First-principles data

## Co-Pd compound Co7Pd (space group Imm2, no. 44)
DFT-r2SCAN results
density of electronic states g(E) within roughly 0.2 eV on either side of the Fermi level: 0.722 states/eV per atom
spin polarisation near the Fermi level: -65.98 %
highest spin moment of any atom: 1.962 Bohr magnetons

## chromium molybdenum vanadium nitride (Cr2MoVN4) (space group P-6m2, no. 187), biaxial ε∥ = -2.25%, (0001) plane
DFT-PBEsol results
density of electronic states g(E) within roughly 0.2 eV on either side of the Fermi level: 0.479 states/eV per atom
strain energy per atom: 21.14 meV atom⁻¹
average in-plane stress (tensile positive): -18.07 GPa

## Ta-Zn-Ga compound TaZnGa2 (space group P4/mmm, no. 123), keeping the TaZnAl2 lattice
optB88-vdW results
density of electronic states g(E) within roughly 0.2 eV on either side of the Fermi level: 0.502 states/eV per atom

## stannite Cu2MnSnS4 (space group I-42m, no. 121), +0.5% [001] uniaxial strain
DFT (LDA) results
density of electronic states g(E) within roughly 0.2 eV on either side of the Fermi level: 0.178 states/eV per atom
spin polarisation near the Fermi level: 27.92 %
highest spin moment of any atom: 4.171 Bohr magnetons
experiment: unstrained Cu2MnSnS4 (I-42m): ordered moment 4.28 μB (single crystal, for Mn, 2 K, single-crystal neutron diffraction)

## Cd4GeSTe4 (space group I4mm, no. 107)
DFT-HSE06 results
density of electronic states g(E) within roughly 0.2 eV on either side of the Fermi level: 0.169 states/eV per atom

## Ca-Co-Ni-Ga compound CaCoNiGa2 (space group P42/mmc, no. 131)
DFT (LDA) results
density of electronic states g(E) within roughly 0.2 eV on either side of the Fermi level: 0.554 states/eV per atom

## titanium silicide (Ti5Si) (space group R32, no. 155), at p = 5 GPa
DFT-PBEsol results
density of electronic states g(E) within roughly 0.2 eV on either side of the Fermi level: 0.918 states/eV per atom

## Pt-Cu compound Pt8Cu (space group I4/mmm, no. 139)
HISS results
density of electronic states g(E) within roughly 0.2 eV on either side of the Fermi level: 0.594 states/eV per atom

## Pt-Pd-Ni compound PtPd3Ni4 (space group I4/mmm, no. 139)
vdW-DF-cx results
density of electronic states g(E) within roughly 0.2 eV on either side of the Fermi level: 1.572 states/eV per atom
spin polarisation near the Fermi level: -70.29 %
highest spin moment of any atom: 0.762 Bohr magnetons

## W3GeSi5 (space group I4mm)
DFT-r2SCAN results
density of electronic states g(E) within roughly 0.2 eV on either side of the Fermi level: 0.079 states/eV per atom

## Mg-Au compound MgAu8 (space group I4/mmm, no. 139)
vdW-DF-cx results
density of electronic states g(E) within roughly 0.2 eV on either side of the Fermi level: 0.312 states/eV per atom

## yttrium nickel germanide (YNiGe2) (space group Cmcm, no. 63)
MS-B86bl results
density of electronic states g(E) within roughly 0.2 eV on either side of the Fermi level: 0.412 states/eV per atom

## Sc-Rh-Au compound Sc5RhAu4 (space group P4/mmm, no. 123)
LAK results
density of electronic states g(E) within roughly 0.2 eV on either side of the Fermi level: 0.584 states/eV per atom

## ReSnS2Se2 (space group P-3m1, no. 164)
mBEEF results
density of electronic states g(E) within roughly 0.2 eV on either side of the Fermi level: 0.524 states/eV per atom
spin polarisation near the Fermi level: 38.34 %
highest spin moment of any atom: 1.587 Bohr magnetons

## VNi2Zn3 (space group P4/mmm)
AM05 results
density of electronic states g(E) within roughly 0.2 eV on either side of the Fermi level: 0.574 states/eV per atom

## Cu3Al5 (space group C2/m), at 4 GPa
DFT-PBEsol results
density of electronic states g(E) within roughly 0.2 eV on either side of the Fermi level: 0.323 states/eV per atom

## B4AlP3Sb2 (space group Imm2, no. 44)
DFT-r2SCAN results
density of electronic states g(E) within roughly 0.2 eV on either side of the Fermi level: 0.152 states/eV per atom

## Nb-Ru-Co-Ir compound NbRuCoIr (space group F-43m, no. 216)
DFT (LDA) results
density of electronic states g(E) within roughly 0.2 eV on either side of the Fermi level: 2.060 states/eV per atom
Fermi-surface average of vF: 1.839 10⁵ m/s
spin polarisation near the Fermi level: -25.15 %
highest spin moment of any atom: 0.806 Bohr magnetons

## Zn-Ga-Sn-Bi compound ZnGaSnBi3 (space group Imm2, no. 44)
DFT-r2SCAN results
density of electronic states g(E) within roughly 0.2 eV on either side of the Fermi level: 0.106 states/eV per atom

## strontium tin niobium oxide (SrSnNb2O6) (space group R3m, no. 160), at p = 4 GPa
DFT-PBEsol results
density of electronic states g(E) within roughly 0.2 eV on either side of the Fermi level: 0.190 states/eV per atom

## Sr-Pt-Ga-Al compound Sr2Pt4Ga3Al (space group P-4m2, no. 115), -1% [001] uniaxial strain
DFT-r2SCAN results
density of electronic states g(E) within roughly 0.2 eV on either side of the Fermi level: 0.514 states/eV per atom
strain energy per atom: 0.505 meV atom⁻¹
uniaxial tensile stress (negative in compression): -0.305 GPa

## V-Al-Fe compound V2Al5Fe (space group Cmmm, no. 65)
DFT-PBEsol results
density of electronic states g(E) within roughly 0.2 eV on either side of the Fermi level: 0.661 states/eV per atom
spin polarisation near the Fermi level: -8.65 %
highest spin moment of any atom: 2.515 Bohr magnetons

## ruthenium palladium platinum silicide (RuPd3Pt2Si3) (space group Amm2, no. 38)
DFT-HSE06 results
density of electronic states g(E) within roughly 0.2 eV on either side of the Fermi level: 0.359 states/eV per atom
modulus of rigidity (Hill average): 57.39 GPa
isotropic Young's modulus in the Voigt–Reuss–Hill (VRH) scheme: 157.7 GPa
ν_VRH: 0.374
longitudinal wave velocity of the polycrystalline aggregate: 4.946 km s⁻¹
speed of sound (shear waves, polycrystal): 2.218 km s⁻¹

## calcium molybdenum oxide (Ca2MoO4) (space group I4/mmm, no. 139)
OFR2 results
density of electronic states g(E) within roughly 0.2 eV on either side of the Fermi level: 0.366 states/eV per atom